First-principles data

At the DFT-HSE06 level, NbW3 [Pm-3n] shows a mean atomic volume of 16.5 Å^3/atom. At the rVV10 level, CIN [R3m] (at 2 GPa) shows a mean atomic volume of 21.9 Å^3/atom. At the GAM level, Ga$_{3}$In$_{2}$As$_{2}$Sb$_{3}$ [R3m] (+1% biaxial strain in the (10-10) plane) shows a mean atomic volume of 31.9 Å^3/atom. According to DFT-r2SCAN, Sc$_{2}$SiGeO$_{7}$ [Cm] (-1.5% biaxial strain in the (001) plane) has a mean atomic volume of 11.8 Å^3/atom. According to PET-OMat-S (machine-learned potential), ilmenite TiNiO$_{3}$ [R-3] (+4.5% uniaxial strain along [1-100]) (remark: not the ground state) has a mean atomic volume of 10.5 Å^3/atom. Experiment gives unstrained TiNiO3 (R-3) a volume of 10.11 Å³/atom (diffraction). At the DFT-PBEsol level, LiIrTe2 [P-3m1] shows a mean atomic volume of 21.1 Å^3/atom. According to DFT-PBEsol, GaN [R3m] has a mean atomic volume of 11.4 Å^3/atom. As measured, GaN (P63mc) has a volume of 11.52 Å³/atom (diffraction). At the DFT (LDA) level, Sc3AsS2Se4 [Cm] (+2.25% uniaxial strain along [010]) shows a mean atomic volume of 21.5 Å^3/atom. According to GFN1-xTB (tight binding), Al$_{3}$InP$_{2}$As$_{2}$ [P-4m2] (+2% uniaxial strain along [110]) has a mean atomic volume of 23.0 Å^3/atom. At the DFT-HSE06 level, Ti$_{2}$MgO$_{4}$ [Fd-3m] (+3% biaxial strain in the (110) plane) shows a mean atomic volume of 11.0 Å^3/atom. At the DFT-r2SCAN level, Ga$_{2}$AlP$_{2}$Sb [Imm2] shows a mean atomic volume of 23.0 Å^3/atom. According to DFT (LDA), P$_{2}$Se$_{3}$ [P-3m1] has a mean atomic volume of 20.0 Å^3/atom. At the SCAN+rVV10 level, CdTl$_{2}$GeS$_{4}$ [I-42m] shows a mean atomic volume of 24.5 Å^3/atom. At the HISS level, SnPb$_{5}$Te$_{6}$ [C2/m] (+2.25% biaxial strain in the (100) plane) shows a mean atomic volume of 34.7 Å^3/atom. According to r²SCAN+D4+SOC, Zn$_{4}$BeSSe$_{4}$ [R3m] has a mean atomic volume of 20.8 Å^3/atom. According to DFT-HSE06, Sn6SiC [P3m1] (+0.75% biaxial strain in the (0001) plane) has a mean atomic volume of 28.4 Å^3/atom.